Simulation summary

- orthorhombic intermetallic Li$_2$ScTa (Pmm2), +1.5% uniaxial strain along [100]: GGA-PBE (remark: doubtful: the average over energy may be far from the value at the Fermi level itself, and can even change the other way) DOS near E$_F$ (about ±0.2 eV) 0.735 states/eV per atom
- Pd6AlBi (P4/mmm, tetragonal), uniaxial strain ε = -0.5% along [001]: GGA-PBEsol (remark: doubtful) DOS near E$_F$ (about ±0.2 eV) 0.313 states/eV per atom
- cubic tungstic oxide: LAK (remark: without LO-TO splitting) highest-frequency Γ mode without LO–TO splitting 588 cm-1
- Mo5TiN6 (P-3m1): GGA-PBE ΔE$_f$ -0.4 eV per atom
- monoclinic ScBN$_2$ (Cm): CHGNet 0.3.0 (machine-learned potential) mean atomic volume 10 Å³ per atom
- cubic perovskite CaNbO3 (Pm-3m): MACE-MPA-0 (machine-learned potential) longitudinal sound velocity v$_l$ (polycrystalline) 7.824 km/s, transverse sound velocity v$_t$ of the polycrystalline aggregate 3.801 km/s, elastic Debye temperature θ$_D$ 538.4 K
- CoPd2Ni3 (C2): MACE-MPA-0 (machine-learned potential) bulk modulus B$_0$ 184 GPa
- cubic dirubidium telluride: GGA-PBEsol crystal density 3.309 g/cm^3, nearest-neighbor distance averaged over all atoms 3.651 Å, lattice parameter along the a axis 8.431 Å, mean distance d$_{avg}$ of the 8 nearest atoms from the Te site 3.651 Å [expt.: a = 8.49 Å (powder); Rb2Te (phase not stated): density = 3.62 g/cm³ (pycnometric)]
- hexagonal CSiO$_4$ (P6$_3$): SevenNet-0 (machine-learned potential) mean atomic volume 12 Å³ per atom
- ordered VS$_{0.5}$Se$_{1.5}$, atomically thin sheet, on the lattice of W2SSe3: r²SCAN maximum local spin moment 1.077 Bohr magnetons
- monoclinic ordered HgS$_{0.75}$Se$_{0.25}$ (Pm): r²SCAN mean distance d$_{avg}$ of the 4 nearest atoms from the Hg site 2.600 Å
- orthorhombic barium hafnium vanadium oxide Ba$_4$HfV$_3$O$_{12}$ (Cmmm): r²SCAN maximum local spin moment 1.380 Bohr magnetons
- orthorhombic ordered Ge$_{0.25}$Si$_{0.75}$ (Fmm2), -1% uniaxial strain along [001]: SevenNet-l3i5 (machine-learned potential) mean atomic volume 22 Å³ per atom
- trigonal tantalum niobium nitride TaNbN (P3m1), +1% uniaxial strain along [0001]: r²SCAN DOS near E$_F$ (about ±0.2 eV) 0.412 states/eV per atom, Fermi-surface average of v$_F$ 6.153 10⁵ m/s, E(ε) − E(0) 1.099 meV per atom, uniaxial tensile stress (negative in compression) 2.485 GPa
- orthorhombic intermetallic MnNi (Amm2): GGA-PBEsol largest Mn–ligand distance in the first coordination shell 2.508 Å
- InGaPAs (R3m), -0.75% biaxial strain in the (0001) plane: LDA lattice parameter along the a axis 4.005 Å, c 20.05 Å, crystal density 5.197 g/cm^3, nearest-neighbor distance averaged over all atoms 2.443 Å, min. P–1NN distance 2.416 Å, largest P–ligand distance in the first coordination shell 2.522 Å
- cubic intermetallic LiTaRu$_2$ (Fm$\bar{3}$m): MACE-MPA-0 (machine-learned potential) bulk modulus B$_0$ 170 GPa
- Si2GeO6 (C222), -1% biaxial strain in the (001) plane: LDA electron effective mass 0.54 m0
- orthorhombic ordered Zr$_{0.25}$Ti$_{0.75}$O$_2$ (C222), +1% uniaxial strain along [010]: GGA-PBE calculated VBM–CBM gap 2.3 eV
- tetragonal intermetallic NiCu (P4/nmm): EAM (force field) mean atomic volume 11 Å³ per atom
- cubic iron platinum (Pm$\bar{3}$m): PW91 (remark: not the ground state) mean atomic volume 14 Å³ per atom [expt.: FePt (P4/mmm): volume = 13.80 Å³/atom (diffraction)]
- WReS4, sheet: GGA-PBEsol nearest-neighbor distance averaged over all atoms 2.380 Å, thickness d from the bottommost to the topmost atom 3.286 Å, lattice parameter along the a axis 3.099 Å, lattice constant b 5.463 Å, mean distance d$_{avg}$ of the 6 nearest atoms from the Re site 2.387 Å
- GaS (R-3m): PET-OMat-S (machine-learned potential) (remark: doubtful: it includes the strain energy of another functional's geometry) ΔE$_f$ -0.6 eV per atom [expt.: GaS (P63/mmc): formation enthalpy = -1.084 eV/atom (298.15 K)]
- orthorhombic intermetallic TaNbW$_2$Mo$_2$ (Amm2), +1.6% biaxial strain in the (100) plane: GGA-PBEsol mean atomic volume 16 Å³ per atom